Compound & Space group & System & measured & Functional & Result \\
\hline
half-Heusler LiZnP & - & under uniaxial strain of -0.75% in the [111] direction & - & PET-OMAD-S (machine-learned potential) & average lattice thermal conductivity at 300 K 9.479 W m⁻¹ K⁻¹; κL perpendicular to c at 300 K 9.529 W m⁻¹ K⁻¹; lattice thermal conductivity in the c direction at 300 K 9.380 W m⁻¹ K⁻¹; average lattice thermal conductivity of the isotopically pure crystal at 300 K 9.684 W m⁻¹ K⁻¹ \\
B2 CaCd & Pm-3m, cubic & - & - & optB88-vdW & formation enthalpy -0.4 eV/atom \\
pyrite-type PtBi2 & Pa-3 & - & band gap = 0 eV (a metal, no gap) & PBEsol & calculated bandgap 0.0 eV \\
Co3OsAl4 & Im-3m, cubic & - & - & PET-OMAD-S (machine-learned potential) & cell volume per atom 12 Å3/atom \\
MgZn2-type BaMg2 & - & - & - & LDA & near-Fermi-level density of states (DOS, window half-width ≈ 0.4 eV) 0.831 states/eV per atom \\
cubic TiC & - & - & volume = 10.13 Å³/atom (diffraction) & PBE & cell volume per atom 10 Å3/atom \\
TaTiC2 & P4/mmm, tetragonal & m/n superlattice, m = 1, n = 1 & - & r²SCAN & phonon-limited basal-plane resistivity at 300 K 15.61 micro-ohm cm; phonon-limited electrical resistivity ρc at 300 K 14.65 micro-ohm cm; λ 0.528; conduction-electron mean free path at 300 K 6.429 nm \\
B11 TiAu & P4/nmm, tetragonal & - & - & r²SCAN & near-Fermi-level density of states (DOS, window half-width ≈ 0.2 eV) 0.491 states/eV per atom; average Fermi velocity 4.238 10⁵ m/s; unscreened plasma energy averaged over polarisation directions 4.087 eV; bare in-plane plasma frequency ωp,ab 4.528 eV; Drude plasma energy ħω_p along the c axis 3.016 eV; direction-averaged ρλ 13.99 10⁻¹⁶ Ω m² \\
BeSnS2 & P3m1, trigonal & - & - & LDA & formation enthalpy -0.7 eV/atom \\
ilmenite-type MgGeO3 & R-3 & at 4 GPa & - & GLLB-SC & electron effective mass 0.42 m_0 \\
NbSe & Pm-3m & - & - & r²SCAN & cell volume per atom 21 Å3/atom \\
TiWAlC & P-6m2, hexagonal & - & - & r²SCAN & a 3.007 Å; lattice parameter c 13.64 Å; density 8.419 g cm⁻³; mean distance to the closest neighbouring atom 2.278 Å \\
GaP & - & +1.6% equibiaxial strain in (001) & unstrained GaP (F-43m): band gap = 2.26 eV (300 K) & r²SCAN & calculated bandgap 1.6 eV \\
TiInN2 & P4/nmm & 2 + 2 superlattice & - & r²SCAN & cell volume per atom 11 Å3/atom \\
InP & - & under uniaxial strain of -1% in the [111] direction & unstrained InP (F-43m): volume = 25.27 Å³/atom (diffraction) & PET-OMat-S+D3(BJ) (machine-learned potential) & cell volume per atom 25 Å3/atom \\
w-BN & P63mc & - & BN (P63/mmc): thermal conductivity = 420 W/(m K) (in the basal plane, 295 K, time-domain thermoreflectance), thermal conductivity = 4.8 W/(m K) (along c, 295 K, time-domain thermoreflectance); BN (phase not stated): thermal conductivity = 60 W/(m K) (ceramic, 298 to 373 K) & PBEsol & lowest zone-center optical phonon frequency (negative if imaginary) 468.0 cm-1; average lattice thermal conductivity at 300 K 726.4 W m⁻¹ K⁻¹; κL perpendicular to c at 300 K 740.7 W m⁻¹ K⁻¹; lattice thermal conductivity in the c direction at 300 K 698.0 W m⁻¹ K⁻¹; average lattice thermal conductivity of the isotopically pure crystal at 300 K 1348 W m⁻¹ K⁻¹ \\